| Compound | Space group | System | expt. | Method | Volume [Å³ per atom] |
|---|---|---|---|---|---|
| orthorhombic InGa2P3 | Imm2 | - | - | PET-MAD-S 1.6 (machine-learned potential) | 22 |
| tetragonal KMgSb | P4/nmm | -3% biaxial strain in the (001) plane | unstrained KMgSb (P4/nmm): volume 31.65 Å³/atom (diffraction) | DFT (LDA) | 29 |
| trigonal Cd4Zn2S3Se3 | P-3m1 | - | - | MACE-MPA-0 (machine-learned potential) | 21 |
| monoclinic Cd6S3Se2Te | Cm | - | - | PET-MAD-S 1.6+D3(BJ) (machine-learned potential) | 28 |
| Mn2AgAl | P4/mmm | spins alternating (001) planes | - | DFT (LDA) | 13 |
| monoclinic ZrSi2N4 | Pm | - | - | PET-OMat-S (machine-learned potential) | 12 |
| Ta5NbC6 | Pmmm | -0.75% biaxial strain in the (001) plane | - | PET-MAD-S 1.6 (machine-learned potential) | 11 |
| cubic SrPbTi2O6 | Fm-3m | - | - | DFT-PBEsol | 12 |
| rhombohedral Nb5Mo3 | R32 | - | - | DFT-PBEsol | 17 |
| InGa2As3 | I-4m2 | -0.8% biaxial strain in the (001) plane | - | RPBE | 27 |
| cubic Li2CuIn | Fm-3m | - | - | PET-OMat-S (machine-learned potential) | 16 |
| Zn2SeTe | R3m | - | - | DFT-PBEsol | 25 |
| orthorhombic MgZn3O4 | Amm2 | -2% uniaxial strain along [100] | - | DFT-PBEsol | 12 |
| tetragonal ScGaN2 | P-4m2 | +4.5% uniaxial strain along [100] | - | PET-OMat-S (machine-learned potential) | 13 |
| CdZnSe2 | P-4m2 | - | - | DFT-PBE | 26 |
| monoclinic PbPtCo2O4 | P2/m | - | - | DFT-PBE | 12 |
| β-Li2TiO3 | C2/c | +2% biaxial strain in the (100) plane | unstrained Li2TiO3 (C2/c): volume 8.86 Å³/atom (diffraction) | DFT-PBE | 9 |
| orthorhombic TiSO5 | Pnma | at 1.5 GPa | TiSO5 (Pnma) at ambient pressure: volume 12.95 Å³/atom (298 K, diffraction) | DFT-PBEsol | 14 |
| tetragonal PdNiZn2 | P4/mmm | -1.6% uniaxial strain along [110] | - | DFT-PBE | 13 |
| NaCl-type RbI | - | - | volume 49.47 Å³/atom (diffraction) | RPBE | 58 |
| Ru2Pd3Si10 | I4/mmm | - | - | PET-OMat-S (machine-learned potential) | 16 |
| monoclinic SnPbSSe | Pm | - | - | DFT (LDA) | 25 |
| cubic WRe | Pm-3m | at 16 GPa | - | DFT-PBE | 15 |
| monoclinic VSnS4 | P2/m | - | - | PBE+D3(BJ) | 19 |